{"formula": "ZrIrNiSn", "sg": "R3m", "case": "-1.2% uniaxial strain along [11-20]", "xc": "GGA-PBEsol", "a-axis length [angstrom]": 4.575, "cell length c [angstrom]": 11.01, "mass density [g cm⁻³]": 11.69, "mean nearest-neighbour (NN) spacing [angstrom]": 2.668, "longest Zr–X distance (X = first-shell neighbor) [angstrom]": 3.230, "average transverse strain [%]": 0.792}
{"formula": "Hf5Ru4Co", "sg": "P4/mmm", "xc": "MACE-MPA-0 (machine-learned potential)", "single-crystal elastic constant C44 [GPa]": 67.19, "ν (Hill average)": 0.311, "longitudinal wave velocity of the polycrystalline aggregate [km/s]": 4.622, "isotropic aggregate VS [km/s]": 2.422, "Debye temperature from elastic wave velocities [K]": 315.2}
{"formula": "CaMgAg2Al2", "sg": "P-3m1", "xc": "r²SCAN", "mass density [g cm⁻³]": 4.420, "mean nearest-neighbour (NN) spacing [angstrom]": 2.786, "a-axis length [angstrom]": 4.507, "cell length c [angstrom]": 7.134, "mean Ag-site bond distance (CN = 3) [angstrom]": 2.603}
{"formula": "MnV2S6", "sg": "C2/m", "xc": "optB88-vdW", "remark": "doubtful: it includes the strain energy of another functional's geometry", "formation energy from the elements [eV per atom]": -1.13}
{"formula": "Co2Fe3Sn3", "sg": "Pmmm", "xc": "r²SCAN", "remark": "doubtful: it includes the strain energy of another functional's geometry", "formation energy from the elements [eV per atom]": 0.27}
{"formula": "TaNb3Ru2Si4", "sg": "Cm", "xc": "r²SCAN", "average volume per atom [Å^3/atom]": 15.0}
{"formula": "LaSn", "sg": "Cmcm", "case": "applied [100]–[010] shear of +4.5%", "xc": "DFT-LDA", "calculated bandgap [eV]": 0.00}
{"formula": "Pb2Hg6Se4Te3S", "sg": "Fmm2", "case": "lattice fixed to that of Pb2Cd6Se4Te3S", "xc": "GGA-PBEsol", "calculated bandgap [eV]": 0.33}
{"formula": "ScSbS2", "sg": "C2/c", "xc": "DFT-LDA", "calculated bandgap [eV]": 0.00}
{"formula": "Au8In3Sn", "sg": "R3m", "xc": "GGA-PBEsol", "density of states within about 0.4 eV of the Fermi energy [states/eV per atom]": 0.417}
{"formula": "Cd2TeSO8", "sg": "P-4m2", "xc": "r²SCAN", "conduction-band effective mass [mₑ]": 0.50}
{"formula": "TiNi7", "sg": "P-6m2", "xc": "DFT-LDA", "net magnetic moment μ [μB per atom]": 0.13}
{"formula": "Pt3HgIn2", "sg": "P4/mmm", "xc": "GGA-PBEsol", "average volume per atom [Å^3/atom]": 17.4}
{"formula": "AgGa3AsPSe2", "sg": "P2", "case": "P2 order", "xc": "HSE", "formation energy from the elements [eV per atom]": -0.52}
{"formula": "In3S4", "sg": "Cmmm", "case": "[010] axis strained uniaxially by -2%", "xc": "vdW-DF-cx", "average volume per atom [Å^3/atom]": 22.7, "measured": "unstrained In3S4 (Fd-3m): volume = 22.02 Å³/atom (diffraction)"}
{"formula": "FeZnTi2O6", "sg": "R3", "xc": "r²SCAN", "average volume per atom [Å^3/atom]": 10.4}